Crystal	Space group	Case	Functional	Remark	Result	observed
2H-tungsten ditelluride	-	isolated sheet, 2L	vdW-DF2	-	ionization potential 4.97 eV	-
Al4CuPt	I422, #97	neutral Al_Pt center, 24-atom simulation cell	PBEsol	-	density of states within about 0.4 eV of the Fermi level 0.357 states/eV per atom	-
TiNaSi2O6 pyroxene	C2/c, #15	neutral V_O center (site 2 of 3), 40-atom cell, chemical potentials of the pure elements	PBE	doubtful	formation energy 5.57 eV	-
galena (lead sulfide)	Fm-3m, #225	-	WC	-	shear modulus (Hill average) 32.07 GPa; Young's modulus (Hill average) 81.53 GPa; elastic constant C11 147.6 GPa; elastic constant C12 15.23 GPa; elastic constant C44 18.83 GPa; Poisson's ratio (Hill average) 0.271	shear modulus = 34.3 GPa (treated as isotropic solid), Young's modulus = 68.95 GPa (polycrystal, PECS sintered, resonant ultrasound spectroscopy), C11 = 124 GPa (galena, 298 K), C12 = 28.9 GPa (galena, 298 K), C44 = 23 GPa (300 K), Poisson's ratio = 0.28 (300 K, ultrasonic pulse-echo)
TiNbO4	Cmmm, #65	-	r²SCAN	doubtful: the average over energy may be far from the value at the Fermi level itself, and can even change the other way	density of states within about 0.4 eV of the Fermi level 0.454 states/eV per atom	-
molysite (ferric chloride)	-	isolated sheet, 2L	LDA	not the ground state	largest spin moment on one atom 3.672 μB	-
PdAuAl4	R-3m	(11-20) surface, 8.5 Å film	PBE	-	work function 4.43 eV	-
potassium lutetium tetrafluoride (KLuF4)	R-3m, #166	-	PBEsol	-	lowest optical phonon at the zone centre (negative if imaginary) 77.88 cm⁻¹; mean electronic relative permittivity 2.215; long-wavelength refractive index (mean over directions) 1.488; birefringence (extraordinary less ordinary index) 0.003	-
SnCu3	Pmmn, #59	-	LDA	-	density of states within about 0.4 eV of the Fermi level 0.273 states/eV per atom	-
zinc silicon nitride (ZnSiN2)	P3m1, #156	(11-20) slab, 7.7 Å thick film	PBE	-	mean distance to the nearest neighbour 1.775 Å; distance between the film's outermost nuclei 6.744 Å; shortest distance between two atoms 1.642 Å	-
lead bromide (PbBr2)	P3m1, #156	isolated sheet, 1 monolayer	rVV10	-	electron affinity 4.45 eV	-
Ni2CrS4	Fd-3m, #227	-	AM05	doubtful: it includes the strain energy of another functional's geometry	formation energy -0.37 eV/atom	-